Calculated properties

Crystal; Space group; System; experimental value; Functional; Remark; Result
Ni₃Ge₂ (nickel germanide); R3̄m, rhombohedral; (0001) facet, 18.3 Å slab; -; DFT (LDA); -; work function φ 4.81 eV
Rb₂MgZn₂Se₄ (rubidium magnesium zinc selenide); C2/m, monoclinic; -; -; DFT (PBEsol); -; K_0 30 GPa
CaZnGe (calcium zinc germanide); P6₃/mmc, hexagonal; (112̄0) facet, 4.2 Å slab; -; DFT (r2SCAN); -; E_surf 1.05 J/m^2
ordered Sn₀.₁₂₅Ge₀.₈₇₅Se; Cm, monoclinic; -; -; DFT (LDA); doubtful: it includes the strain energy of another functional's geometry; formation energy from the elements -0.23 eV per atom
In4AgAu3As8; P-1; -; -; DFT (PBEsol); -; average volume per atom 21.6 A^3/atom
Na₄TlI₅ (sodium thallium iodide); Immm, orthorhombic; (010) facet, 9.9 Å slab; -; hybrid DFT (HSE06); -; calculated E_g^dir 4.042 eV
Hf₃GaC (hafnium gallium carbide); Cmcm, orthorhombic; -; -; PET-OMat-S (machine-learned potential); -; K_0 146 GPa
YMoN₃ (yttrium molybdenum nitride); C2/c, monoclinic; (001) facet, 5.8 Å slab; -; PET-OMAD-S (machine-learned potential); -; E_surf 1.25 J/m^2
CrGaB₂O₆; R3̄, rhombohedral; Si_B center, substituted fraction x = 1/8; -; DFT (PBEsol); -; "net spin magnetization integrated over the cell 13 μB; highest spin magnetic moment among all atomic sites 3.214 μB"
tungsten diselenide; -; sheet; -; DFT (PBEsol); -; IP 5.14 eV
tetragonal Nb₄N₃; -; Ce_Nb center (4-fold site), 25% Ce doping; -; r²SCAN+SOC; -; density of states N(E) averaged over approximately E_F ± 0.4 eV 0.797 states/eV per atom
ordered In₁.₅Al₁.₅N₂As; Cm, monoclinic; neutral Va_In center (site 1 of 3), 36-atom simulation cell, with respect to the elemental phases; -; BEEF-vdW; doubtful: it includes the strain energy of another functional's geometry; E_form -1.55 eV
Na3CoO2; P42/mnm; (100) surface, 4.6 Å film; -; hybrid DFT (HSE06); -; IP 3.24 eV
SrGa₄O₇ (strontium gallium oxide); C2/c, monoclinic; Hg_Ga center (site 1 of 2), substituted fraction x = 1/8; -; DFT (LDA); -; "net spin magnetization integrated over the cell 1 μB; highest spin magnetic moment among all atomic sites 0.199 μB"
YAlGeO5; Pbam; -; -; hybrid DFT (HSE06); -; "calculated max. energy gap near E_F 5.952 eV; calculated energy gap between occupied and unoccupied states 5.952 eV"
ordered Hf₀.₅Zr₁.₅S₃; C2/m, monoclinic; -; -; hybrid DFT (HSE06); -; density of states N(E) averaged over approximately E_F ± 0.4 eV 0.336 states/eV per atom
gold(III) oxide; Fdd2, orthorhombic; -; volume 12.95 Å³/atom (diffraction); DFT (r2SCAN); -; average volume per atom 13.3 A^3/atom
GaAl7P4As4; P1; -; -; hybrid DFT (HSE06); -; "calculated max. energy gap near E_F 2.047 eV; calculated energy gap between occupied and unoccupied states 2.047 eV"
Cu₂HfS₃ (copper hafnium sulfide); P2₁/m, monoclinic; (010) facet, 5.5 Å slab; -; DFT (PBEsol); -; EA 4.95 eV
NbW₃S₆Te₂; Cm, monoclinic; -; -; DFT (r2SCAN); -; density of states N(E) averaged over approximately E_F ± 0.4 eV 0.279 states/eV per atom
MoSi3C4; P1; neutral C vacancy (site 2 of 4), 32-atom cell; -; DFT (PBEsol); doubtful: the cells may differ in a second way, such as a distortion that only some of them made, so their differences needn't come from the stated change; density of states N(E) averaged over approximately E_F ± 0.4 eV 0.295 states/eV per atom
CdCl2-type nickel dioxide; -; sheet, number of layers: 3; -; r²SCAN+D3(BJ); doubtful: two programs disagree under rVV10; hole eff. mass (directional harmonic avg.) 2.905 m_0
Ba₃As₂O₈; R3̄m, rhombohedral; P_O center (2-fold site), substituted fraction x = 1/16; -; hybrid DFT (HSE06); -; "calculated max. energy gap near E_F 2.171 eV; calculated energy gap between occupied and unoccupied states 1.291 eV; net spin magnetization integrated over the cell 1 μB"
LiPbBr3; P21/m; -; -; DFT (r2SCAN); -; "lattice constant a 7.146 angstrom; length of lattice vector b 4.450 angstrom; lattice constant c 10.29 angstrom"